| Formula | Symmetry | Functional | Calculated band gap [eV] | experiment |
|---|---|---|---|---|
| K5AgPb3I12 | P1 | HSEsol | 3.48 | - |
| ordered W0.5Mo0.5S2 | Pnma | HSE06 | 1.49 | W0.5Mo0.5S2 (alloy, P63/mmc): band gap = 1.4 eV (photoluminescence at ambient conditions) |